Calculated properties

Compound  Space group  Case  experimental value  Theory  Remark  Result
monoclinic ordered Cs₀.₆Rb₀.₄I  C2/m  (100) surface, 22.9 Å thick film  -  HISS  -  calculated smallest direct gap 4.163 eV
orthorhombic Cu₂GeTe₃  Imm2  -  -  DFT-PBEsol  -  density of states within about 0.2 eV of the Fermi level 0.180 states/eV per atom
tetragonal YPd₅Al₂  I4/mmm  (100) surface, 6.1 Å thick film  -  DFT-HSE06  -  calculated band gap 0.00 eV
Ga6Al2N5As3  P1  neutral N vacancy (site 1 of 5), 32-atom cell  -  DFT-PBEsol  doubtful: it relaxed to a cell whose proportions differ from the given one's by over 8%  density of states within about 0.4 eV of the Fermi level 0.156 states/eV per atom
monoclinic ScVO₄  P2/c  (010) surface, 10.4 Å thick film  -  DFT-PBEsol  -  ionization energy 7.62 eV
orthorhombic ZnP₂  Pna2₁  (100) surface, 18.4 Å thick film  bulk ZnP2 (P43212): smallest direct gap 2.46 eV (at an unstated temperature)  PBEsol+D3(BJ)  -  calculated smallest direct gap 1.581 eV
orthorhombic IrAl₃  Pnma  (100) surface, 10.6 Å thick film  -  DFT-PBEsol  -  mean distance to the nearest neighbour 2.496 Å; distance between the film's outermost nuclei 9.636 Å; shortest distance between two atoms 2.443 Å
orthorhombic BiAlO₃  Pcca  (001) surface, 19.6 Å thick film  -  DFT-PBEsol  -  calculated smallest direct gap 2.086 eV